Computed values

formula  space group  theory  remark  result  measured
Ni2AuSi  P4/mmm  DFT-PBEsol  -  C13 186.9 GPa; C33 264.8 GPa; C44 91.34 GPa; ħω_p (directional average) 4.549 eV; ωp (basal plane) 4.779 eV; ħω_p,c 4.050 eV  -
HgBeC4N4S4  I-4  DFT-PBEsol  -  C13 3.55 GPa; C33 6.47 GPa; C44 3.79 GPa; Poisson's ratio (Voigt–Reuss–Hill average) 0.248; polycrystalline longitudinal sound velocity 2.151 km s⁻¹; transverse elastic wave velocity in the polycrystal 1.246 km s⁻¹  -
WRuSi2  P-6m2, #187  DFT-PBEsol  -  C13 199.5 GPa; C33 409.9 GPa; C44 174.4 GPa; ħω_p (directional average) 4.320 eV; ωp (basal plane) 4.884 eV; ħω_p,c 2.880 eV  -
Sr3Ca3SiS8  R-3m, #166  DFT-PBEsol  -  C13 34.64 GPa; C33 98.75 GPa; C44 39.92 GPa; Poisson's ratio (Voigt–Reuss–Hill average) 0.239; polycrystalline longitudinal sound velocity 5.778 km s⁻¹; transverse elastic wave velocity in the polycrystal 3.385 km s⁻¹  -
YAlO3 (yttrium orthoaluminate)  P3m1, #156  DFT-PBEsol  -  C13 63.40 GPa; C33 75.20 GPa; C44 55.09 GPa; Poisson's ratio (Voigt–Reuss–Hill average) 0.335; polycrystalline longitudinal sound velocity 5.692 km s⁻¹; transverse elastic wave velocity in the polycrystal 2.837 km s⁻¹  YAlO3 (Pnma): longitudinal speed of sound 8.13 km/s (at room temperature, from the elastic moduli and density); YAlO3 (perovskite structure, Pnma): transverse speed of sound 4.57 km/s (polycrystal)
AlB2P2Sb  P3m1, #156  BEEF-vdW  -  C13 40.49 GPa; C33 248.9 GPa; C44 66.81 GPa; Poisson's ratio (Voigt–Reuss–Hill average) 0.201; theoretical Vickers hardness (Hv, empirical model) 11.30 GPa; polycrystalline longitudinal sound velocity 7.285 km s⁻¹  -
Zn2Ga2O5  R3m, #160  DFT-PBEsol  -  C13 111.9 GPa; C33 294.2 GPa; C44 49.76 GPa; Poisson's ratio (Voigt–Reuss–Hill average) 0.367; polycrystalline longitudinal sound velocity 6.408 km s⁻¹; transverse elastic wave velocity in the polycrystal 2.937 km s⁻¹  -
MgGeS2  P63mc  rVV10  -  C13 21.62 GPa; C33 81.37 GPa; C44 5.01 GPa; Poisson's ratio (Voigt–Reuss–Hill average) 0.397  -
LaNiZnGe  R3m, #160  DFT-PBEsol  -  C13 58.33 GPa; C33 105.3 GPa; C44 29.52 GPa; ħω_p (directional average) 4.065 eV; ωp (basal plane) 4.343 eV; ħω_p,c 3.443 eV  -
PtCuGa2  I-4m2, #119  DFT-PBEsol  -  C13 114.0 GPa; C33 238.6 GPa; C44 39.96 GPa; Poisson's ratio (Voigt–Reuss–Hill average) 0.400; polycrystalline longitudinal sound velocity 4.124 km s⁻¹; transverse elastic wave velocity in the polycrystal 1.685 km s⁻¹  -
MgLaCuP2  P3m1, #156  DFT-PBEsol  -  C13 54.75 GPa; C33 130.8 GPa; C44 41.36 GPa; Poisson's ratio (Voigt–Reuss–Hill average) 0.270; polycrystalline longitudinal sound velocity 5.463 km s⁻¹; transverse elastic wave velocity in the polycrystal 3.066 km s⁻¹  -
CSi9  I-4, #82  DFT-PBEsol  -  C13 74.50 GPa; C33 183.6 GPa; C44 88.89 GPa; Poisson's ratio (Voigt–Reuss–Hill average) 0.229; theoretical Vickers hardness (Hv, empirical model) 10.90 GPa; polycrystalline longitudinal sound velocity 9.062 km s⁻¹  -
CsK2I3  P-3m1, #164  vdW-DF2  -  C13 9.78 GPa; C33 16.74 GPa; C44 9.90 GPa; Poisson's ratio (Voigt–Reuss–Hill average) 0.289; polycrystalline longitudinal sound velocity 2.452 km s⁻¹; transverse elastic wave velocity in the polycrystal 1.336 km s⁻¹  -
ZrNbC  R3m, #160  DFT-PBEsol  -  C13 107.2 GPa; C33 275.6 GPa; C44 19.01 GPa; Poisson's ratio (Voigt–Reuss–Hill average) 0.384; polycrystalline longitudinal sound velocity 5.653 km s⁻¹; transverse elastic wave velocity in the polycrystal 2.452 km s⁻¹  -
CrN (chromium mononitride)  P-6m2, #187  DFT-PBEsol  -  C13 172.6 GPa; C33 1013 GPa; C44 195.0 GPa; Poisson's ratio (Voigt–Reuss–Hill average) 0.232; polycrystalline longitudinal sound velocity 10.22 km s⁻¹; transverse elastic wave velocity in the polycrystal 6.033 km s⁻¹  CrN (Fm-3m): Poisson's ratio 0.22 (film)
ZrV2S4Se2  P-3m1  rVV10  -  C13 17.02 GPa; C33 42.98 GPa; C44 13.02 GPa; largest atomic spin magnetic moment 1.115 Bohr magnetons; Poisson's ratio (Voigt–Reuss–Hill average) 0.259  -
In3Al2P2As3  R3m  DFT-PBEsol  -  C13 37.13 GPa; C33 127.4 GPa; C44 28.17 GPa; Poisson's ratio (Voigt–Reuss–Hill average) 0.288; theoretical Vickers hardness (Hv, empirical model) 4.932 GPa; polycrystalline longitudinal sound velocity 4.895 km s⁻¹  -
CsKRb2Mg4P4  I4mm, #107  DFT-HSE06  -  C13 14.01 GPa; C33 25.75 GPa; C44 14.06 GPa; Poisson's ratio (Voigt–Reuss–Hill average) 0.196; polycrystalline longitudinal sound velocity 4.166 km s⁻¹; transverse elastic wave velocity in the polycrystal 2.561 km s⁻¹  -
TiCu3  Fm-3m, #225  DFT-HSE06  -  C13 135.1 GPa; C33 150.8 GPa; C44 83.67 GPa; Poisson's ratio (Voigt–Reuss–Hill average) 0.384  -
BaSr8As6  R-3, #148  DFT-PBEsol  -  C13 29.06 GPa; C33 30.95 GPa; C44 28.48 GPa; Poisson's ratio (Voigt–Reuss–Hill average) 0.288; polycrystalline longitudinal sound velocity 3.585 km s⁻¹; transverse elastic wave velocity in the polycrystal 1.956 km s⁻¹  -
BaPd2  P6/mmm  DFT-HSE06  -  C13 29.45 GPa; C33 65.63 GPa; C44 14.53 GPa; Poisson's ratio (Voigt–Reuss–Hill average) 0.355; polycrystalline longitudinal sound velocity 3.213 km s⁻¹; transverse elastic wave velocity in the polycrystal 1.525 km s⁻¹  -
ZnInGaS4  I-4, #82  DFT-PBEsol  -  C13 30.53 GPa; C33 60.42 GPa; C44 33.42 GPa; Poisson's ratio (Voigt–Reuss–Hill average) 0.255; polycrystalline longitudinal sound velocity 4.317 km s⁻¹; transverse elastic wave velocity in the polycrystal 2.476 km s⁻¹  -
Mo2SnC  P-6m2, #187  DFT-PBEsol  -  C13 140.1 GPa; C33 377.3 GPa; C44 115.5 GPa; ħω_p (directional average) 5.578 eV; ωp (basal plane) 6.099 eV; ħω_p,c 4.353 eV  -
Sr3OS2  P-3m1, #164  DFT-PBEsol  -  C13 39.72 GPa; C33 106.9 GPa; C44 46.68 GPa; Poisson's ratio (Voigt–Reuss–Hill average) 0.263; polycrystalline longitudinal sound velocity 5.098 km s⁻¹; transverse elastic wave velocity in the polycrystal 2.889 km s⁻¹  -
AlSiTe  R-3m, #166  rev-vdW-DF2  -  C13 10.86 GPa; C33 42.04 GPa; C44 13.02 GPa; Poisson's ratio (Voigt–Reuss–Hill average) 0.227  -
InB5P6  R3, #146  DFT-PBEsol  -  C13 37.02 GPa; C33 343.3 GPa; C44 88.07 GPa; Poisson's ratio (Voigt–Reuss–Hill average) 0.190; theoretical Vickers hardness (Hv, empirical model) 16.21 GPa; polycrystalline longitudinal sound velocity 8.742 km s⁻¹  -
Fe4Al3Si  P4/mmm, #123  DFT-r2SCAN  doubtful: it relaxed to a cell whose proportions differ from the given one's by over 8%  C13 106.9 GPa; C33 219.1 GPa; C44 136.1 GPa; largest atomic spin magnetic moment 2.453 Bohr magnetons; Poisson's ratio (Voigt–Reuss–Hill average) 0.244; polycrystalline longitudinal sound velocity 7.106 km s⁻¹  -
Ba4SSe3  P4/mmm, #123  DFT-PBEsol  -  C13 14.58 GPa; C33 96.20 GPa; C44 16.00 GPa; Poisson's ratio (Voigt–Reuss–Hill average) 0.263; polycrystalline longitudinal sound velocity 3.838 km s⁻¹; transverse elastic wave velocity in the polycrystal 2.178 km s⁻¹  -
SrGdZn2Ga2  P-3m1, #164  DFT-r2SCAN  -  C13 31.47 GPa; C33 71.15 GPa; C44 31.19 GPa; largest atomic spin magnetic moment 7.081 Bohr magnetons; Poisson's ratio (Voigt–Reuss–Hill average) 0.210; polycrystalline longitudinal sound velocity 4.157 km s⁻¹  -
TlMgScCl6  P312  DFT-HSE06  -  C13 11.77 GPa; C33 18.49 GPa; C44 6.41 GPa; Poisson's ratio (Voigt–Reuss–Hill average) 0.311; polycrystalline longitudinal sound velocity 3.100 km s⁻¹; transverse elastic wave velocity in the polycrystal 1.622 km s⁻¹  -
Mg2YCo2  I4/mmm, #139  DFT-PBEsol  -  C13 55.70 GPa; C33 127.0 GPa; C44 23.59 GPa; largest atomic spin magnetic moment 0.285 Bohr magnetons; Poisson's ratio (Voigt–Reuss–Hill average) 0.333; polycrystalline longitudinal sound velocity 4.851 km s⁻¹  -
MgCd2Hg2Se5  I-4m2  HISS  -  C13 47.55 GPa; C33 66.52 GPa; C44 25.90 GPa; Poisson's ratio (Voigt–Reuss–Hill average) 0.353; polycrystalline longitudinal sound velocity 3.557 km s⁻¹; transverse elastic wave velocity in the polycrystal 1.696 km s⁻¹  -